{"compound": "AgAuMn", "space_group": "#107", "system": "(110) slab, d_slab = 11.8 Å", "method": "HSE", "calculated bandgap [eV]": 0.00}
{"compound": "CdBe2Se2S", "space_group": "Cc", "method": "GGA-PBEsol", "electron effective mass [m_0]": 0.23}
{"compound": "IrY6O12", "space_group": "#148", "method": "vdW-DF-cx", "largest atomic spin magnetic moment [μB]": 1.484}
{"compound": "B4As3P", "space_group": "#215", "method": "MGGAC", "harmonic mean of the directional hole effective masses [m_0]": 0.257, "median optical transition energy [eV]": 6.625}
{"compound": "PbSnSSe", "space_group": "Cm", "method": "r²SCAN", "calculated largest E_g near the Fermi energy [eV]": 1.083, "calculated HOMO-LUMO energy gap ΔE_HL [eV]": 1.083}
{"compound": "Al3PO7", "space_group": "R3m", "system": "neutral H interstitial, 33-atom cell, from the pure elements", "method": "HSE", "remark": "doubtful: it includes the strain energy of another functional's geometry", "ΔE_f [eV]": 4.92}
{"compound": "AlGa6P6As", "space_group": "#160", "system": "Si substituting for Ga (site 3 of 6), substituted fraction x = 1/18", "method": "GGA-PBEsol", "substitutional energy [eV]": 1.40}
{"compound": "URuAl", "space_group": "P-62m", "system": "neutral Ru vacancy (next to 6 Al and 3 U), 27-atom cell, from the pure elements", "method": "SevenNet-0 (machine-learned potential)", "remark": "doubtful: it relaxed to a cell whose proportions differ from the given one's by over 8%", "ΔE_f [eV]": 1.29}
{"compound": "ordered PbSnSe0.5Te1.5", "space_group": "#12", "system": "(100) slab, d_slab = 7.3 Å", "method": "HSE", "remark": "doubtful", "vacuum work function [eV]": 4.75}
{"compound": "Al7Ta6", "space_group": "#166", "system": "(10-11) slab, d_slab = 4.4 Å", "method": "r²SCAN", "vacuum work function [eV]": 4.15}
{"compound": "Co9Zr2Y", "space_group": "#160", "system": "neutral Zr vacancy (16-fold site), 36-atom supercell", "method": "GGA-PBEsol", "mean radial displacement of the defect's first coordination shell (positive outward) [Å]": -0.008, "largest displacement magnitude among host-lattice atoms [Å]": 0.433}
{"compound": "AgF3", "space_group": "#62", "system": "(100) slab, d_slab = 8.6 Å", "method": "SOGGA", "vacuum work function [eV]": 8.52}
{"compound": "SnPbS2", "space_group": "Pmmm", "system": "neutral Sn-on-Pb antisite (site 1 of 2), 24-atom cell, from the pure elements", "method": "SCAN", "ΔE_f [eV]": 0.51}
{"compound": "Hg2SiS4", "space_group": "#121", "method": "HSE", "calculated bandgap [eV]": 2.11}
{"compound": "VTi2Ge2", "space_group": "#127", "system": "(101) slab, d_slab = 7.7 Å", "method": "GGA-PBEsol", "mean density of states in a window of roughly ±0.2 eV centred on E_F [states/eV per atom]": 0.846}
{"compound": "ordered Hf0.5Ti1.5CN", "space_group": "#123", "system": "neutral N vacancy (next to 6 Ti), 32-atom cell, chemical potentials of the pure elements", "method": "r²SCAN", "ΔE_f [eV]": 2.72}
{"compound": "ordered Hf4.5Ti0.5In", "space_group": "#123", "system": "neutral Ti-on-In antisite, 24-atom supercell", "method": "r²SCAN", "mean radial displacement of the defect's first coordination shell (positive outward) [Å]": -0.041, "largest displacement magnitude among host-lattice atoms [Å]": 0.067}
{"compound": "Nb3Au", "space_group": "Pm-3n", "expt.": "band gap 0 eV (A15, a metal, no gap)", "method": "HSE", "calculated bandgap [eV]": 0.00}
{"compound": "Cu2AsCl", "space_group": "#156", "system": "(11-20) slab, d_slab = 10.0 Å", "method": "r²SCAN", "remark": "doubtful", "mean density of states in a window of roughly ±0.2 eV centred on E_F [states/eV per atom]": 0.314}
{"compound": "Ag4Au5Ge", "space_group": "#123", "system": "(101) slab, d_slab = 5.7 Å", "method": "HSE", "calculated bandgap [eV]": 0.00}
{"compound": "WN2", "space_group": "P6422", "expt.": "WN2 (R-3m): volume 13.18 Å³/atom (diffraction)", "method": "r²SCAN", "average volume per atom [A^3/atom]": 20.7}
{"compound": "C15 Co2Nb", "space_group": "#227", "system": "Ag substituting for Co, substituted fraction x = 1/16", "method": "r2SCAN-L", "remark": "doubtful: it includes the strain energy of another functional's geometry", "substitutional energy [eV]": 1.98}
{"compound": "BaSr2Zn", "system": "(110) film, about 8 Å thick (on the ordered crystal's own axes), with K for the outermost Ba", "method": "GGA-PBEsol", "vacuum work function [eV]": 2.54}
{"compound": "GaPdRhBa2", "space_group": "#129", "system": "(100) slab, d_slab = 8.9 Å", "method": "HSE12", "mean density of states in a window of roughly ±0.2 eV centred on E_F [states/eV per atom]": 0.341}
{"compound": "Nb2PtSi2", "space_group": "P4/mbm", "system": "Co substituting for Pt, 1 in 6", "method": "HSE", "mean density of states in a window of roughly ±0.4 eV centred on E_F [states/eV per atom]": 0.402}
{"compound": "Cu2RhBa", "system": "slab model of the (11-20) surface, approximately 8 Å thick, indexed in the ordered unit cell, with Ni on the outermost Cu sites", "method": "LDA", "mean density of states in a window of roughly ±0.2 eV centred on E_F [states/eV per atom]": 1.227, "spin polarization near the Fermi level [%]": -11.48, "largest atomic spin magnetic moment [μB]": 0.110}
{"compound": "In2MgPo4", "space_group": "#121", "system": "(101) slab, d_slab = 11.4 Å", "method": "LDA", "calculated bandgap [eV]": 0.57}
{"compound": "VSn2", "space_group": "P6422", "expt.": "VSn2 (Fddd): volume 20.24 Å³/atom (diffraction)", "method": "r²SCAN", "remark": "doubtful", "average volume per atom [A^3/atom]": 19.7}
{"compound": "CsCaHF2", "space_group": "P4/mmm", "system": "Rb substituting for Cs, 1 in 8", "method": "DSH", "calculated largest E_g near the Fermi energy [eV]": 7.492, "calculated HOMO-LUMO energy gap ΔE_HL [eV]": 7.492}
{"compound": "Sr2CaAsPO8", "space_group": "R3m", "method": "MACE-MPA-0 (machine-learned potential)", "highest zone-center phonon frequency of the computed cell [1/cm]": 1019}
{"compound": "Rh2SrO6", "space_group": "#162", "system": "neutral interstitial O, 27-atom supercell", "method": "r2SCAN+D3(BJ)-ATM", "mean density of states in a window of roughly ±0.4 eV centred on E_F [states/eV per atom]": 0.359, "spin polarization near the Fermi level [%]": -51.03, "M_tot per cell [μB]": 11.98, "largest atomic spin magnetic moment [μB]": 0.959}
{"compound": "ordered Ba0.5Ca0.5As", "space_group": "#187", "system": "(11-20) slab, d_slab = 11.8 Å", "method": "HSE", "calculated minimum direct band gap [eV]": 0.516}